Calculated properties

Hf4Se3S5 [Cm] by HSE06@PBE -> calculated bandgap 1.34 eV
strontiofluorite (strontium difluoride), (111)-oriented surface, slab thickness = 10.0 Å by HSE06@PBE -> calculated bandgap 8.45 eV
GaAlN2 [P3m1], (11-20) surface, 4.7 Å film by PBE+D3(BJ) -> calculated bandgap 1.67 eV
InAl2GaAs3Sb [Cm], (010) surface, 4.2 Å film by PBE0@PBE -> calculated bandgap 3.00 eV
orthorhombic ZnCd$_{3}$S$_{2}$Se$_{2}$ [Pmm2, no. 25] by PBEsol+D3(BJ) -> calculated bandgap 0.73 eV
(10$\bar{1}$0) 6H-zinc monosulfide surface [P6$_{3}$mc, no. 186], slab thickness = 4.4 Å by HSE06@PBE -> calculated bandgap 1.75 eV; vs lab value: bulk ZnS (6H, P63mc): band gap 3.84 eV
Ga$_{2}$TeS, freestanding sheet by DFT (LDA) -> calculated bandgap 1.55 eV
Bi4Te3 [C2/m] by PBE+D3 -> calculated bandgap 0.00 eV
Ga5AlN6 [P31m] by DFT (PBEsol) -> calculated bandgap 2.27 eV
monoclinic Mo$_{2}$S$_{2}$SeTe [Pm, no. 6] by DFT (PBE) -> calculated bandgap 0.56 eV
diantimony tritelluride (Sb$_{2}$Te$_{3}$), freestanding sheet by DFT (r2SCAN) -> calculated bandgap 0.90 eV
(11$\bar{2}$0) hexagonal Na$_{3}$I$_{2}$Br surface [P$\bar{6}$m2, no. 187], slab thickness = 6.5 Å by r²SCAN+D4 -> calculated bandgap 4.23 eV
elemental silicon (Si), (111)-oriented surface, slab thickness 12.6 Å, H-passivated by HSEsol -> calculated bandgap 1.57 eV; vs lab value: bulk Si (diamond, Fd-3m): band gap 1.14 eV (298 K)
monoclinic ZrHf$_{2}$S$_{5}$Te [Cm, no. 8], freestanding sheet, layer count 2 by PBE+D3(BJ) -> calculated bandgap 0.00 eV
monoclinic scandium orthotantalate (ScTaO$_{4}$) [C2/c, no. 15] by DFT (r2SCAN) -> calculated bandgap 4.27 eV
(110) tetragonal TiZrS$_{2}$ surface [P4mm, no. 99], slab thickness = 4.9 Å by DFT (PBEsol) -> calculated bandgap 0.00 eV
(010) orthorhombic MoZrP$_{2}$ surface [Imm2, no. 44], slab thickness = 6.8 Å by WC -> calculated bandgap 0.00 eV
trigonal InCu$_{2}$AlO$_{4}$ [P$\bar{3}$m1, no. 164] by DFT (r2SCAN) -> calculated bandgap 1.03 eV
monoclinic SnIn [C2/m, no. 12] by PW91 -> calculated bandgap 0.00 eV; vs lab value: SnIn (phase not stated): band gap 0 eV (a metal, no gap)
rhombohedral AlInCdS$_{4}$ [R3m, no. 160], freestanding sheet, layer count 2 by DFT (LDA) -> calculated bandgap 0.57 eV; vs lab value: bulk AlInCdS4 (hexagonal): band gap 3.2 eV
trigonal Cr$_{8}$Nb$_{3}$Ta [P3m1, no. 156] by DFT (r2SCAN) -> calculated bandgap 0.00 eV
cubic Pb$_{3}$SnCs$_{4}$Cl$_{12}$ [Im$\bar{3}$m, no. 229] by PBE+D3(BJ) -> calculated bandgap 1.56 eV
brookite TiO2 [Pbca], (010) surface, 9.2 Å film by DFT (PBE) -> calculated bandgap 2.60 eV; vs lab value: bulk TiO2 (brookite, Pbca): band gap 3.2 eV (approximate)
Na4SeS5 [Cm] by vdW-DF-cx -> calculated bandgap 1.02 eV
LiCaHSiO4 [P21] by DFT (PBEsol) -> calculated bandgap 4.90 eV
orthorhombic SiP2 [Pbam], sheet, 1 layer by HSE06@PBE -> calculated bandgap 2.26 eV; vs lab value: bulk SiP2 (Pbam): optical gap 1.89 eV (300 K, optical absorption)
monoclinic Sn$_{2}$ZnNa$_{6}$ [C2/m, no. 12] by DFT (PBEsol) -> calculated bandgap 0.00 eV
TiRuO3 [R3c] by HSEsol -> calculated bandgap 1.34 eV
tetragonal TiZrBa$_{2}$O$_{6}$ [P4/mmm, no. 123] by DFT (PBE) -> calculated bandgap 2.23 eV; vs lab value: TiZrBa2O6 (alloy, Pm-3m): band gap 3.3 eV (diffuse reflectance)
(100) tetragonal CdBaSbF surface [P4/nmm, no. 129], slab thickness = 9.1 Å by HSE06@PBE -> calculated bandgap 1.29 eV
triclinic Cd$_{2}$NiCoSb$_{8}$ [P$\bar{1}$, no. 2] by DFT (PBEsol) -> calculated bandgap 0.00 eV
AlGaInAs$_{3}$, thin (010)-oriented layer, film thickness ca. 10 Å, Miller indices {100} referred to the underlying tetragonal lattice by HSE06@PBE -> calculated bandgap 1.42 eV